Cu2ZnGeS3Te [Cm], under +4.5% shear between [001] and [010] | DFT-r2SCAN (remark: without LO-TO splitting) | top zone-centre optical mode 352 cm⁻¹
Ca3AuSn2 [P4/mmm] | r2SCAN+SOC | mean density of states in a window of roughly ±0.2 eV centred on E<sub>F</sub> 0.400 states/eV per atom
rhombohedral indium sesquioxide, +1.5% isotropic strain within the (11-20) plane | DFT-r2SCAN (remark: without LO-TO splitting) | top zone-centre optical mode 598 cm⁻¹ [experiment: In2O3 (R-3c): highest zone-centre phonon = 590 cm⁻¹ (the highest Raman-active mode, of Eg symmetry, at room temperature, by Raman scattering, on a powder)]
monoclinic Si<sub>6</sub>GeCSn<sub>4</sub> [C2, No. 5], +2.4% isotropic strain within the (001) plane | DFT-r2SCAN | computed E<sub>gap</sub> 0.00 eV
Pb2ZrTiO6 [Cm], -3% biaxial strain in the (010) plane | DFT-HSE06 | lowest ω<sub>opt</sub>(Γ) (< 0 if imaginary) 25.24 cm⁻¹
CsLuCdBr6 [P312] | DFT-HSE06 | lowest ω<sub>opt</sub>(Γ) (< 0 if imaginary) 31.59 cm⁻¹
orthorhombic Cu<sub>2</sub>SiO<sub>3</sub> [Cmc2<sub>1</sub>, No. 36] | DFT-r2SCAN (remark: doubtful) | shear sound speed (polycrystalline) 2.280 km s⁻¹ | θ<sub>D</sub> from elastic constants 324.8 K
monoclinic AuGeAs<sub>2</sub> [C2/m, No. 12] | DFT-PBEsol | K<sub>0</sub> 80 GPa
NiAl [P213] | PET-OMAD-S (machine-learned potential) | K<sub>0</sub> 153 GPa [experiment: NiAl (Pm-3m): bulk modulus = 158 GPa]
orthorhombic Ti<sub>3</sub>Ir [Cmcm, No. 63] | DFT-r2SCAN | ρ(300 K) 34.3 uOhm cm
Y3ScP4 [Pm-3m] | PET-OMAD-S (machine-learned potential) | K<sub>0</sub> 93 GPa
tetragonal TaNi<sub>2</sub>Cu [P4/mmm, No. 123] | EAM (force field) (remark: doubtful: the cell is unstable against strain in DFT) | C<sub>11</sub> 116.4 GPa | C<sub>12</sub> 138.7 GPa | C<sub>13</sub> 105.8 GPa | C<sub>33</sub> 107.3 GPa | C<sub>44</sub> 73.91 GPa
Li2GeMoN4 [I-4], -1% biaxial strain in the (001) plane | DFT-PBEsol (remark: without LO-TO splitting) | top zone-centre optical mode 913 cm⁻¹
trigonal Sr<sub>2</sub>SnSe<sub>3</sub> [P-3m1, No. 164] | DFT-PBEsol | E<sub>form</sub> -1.50 eV/atom
orthorhombic GePtO<sub>4</sub> [Cmmm, No. 65] | MACE-MPA-0 (machine-learned potential) | lowest ω<sub>opt</sub>(Γ) (< 0 if imaginary) 74.64 cm⁻¹
orthorhombic ordered W<sub>0.25</sub>Mo<sub>0.75</sub> [Cmmm, No. 65] | rev-vdW-DF2 | mean density of states in a window of roughly ±0.2 eV centred on E<sub>F</sub> 0.611 states/eV per atom | mean magnitude of the group velocity on the Fermi surface 7.029 10⁵ m/s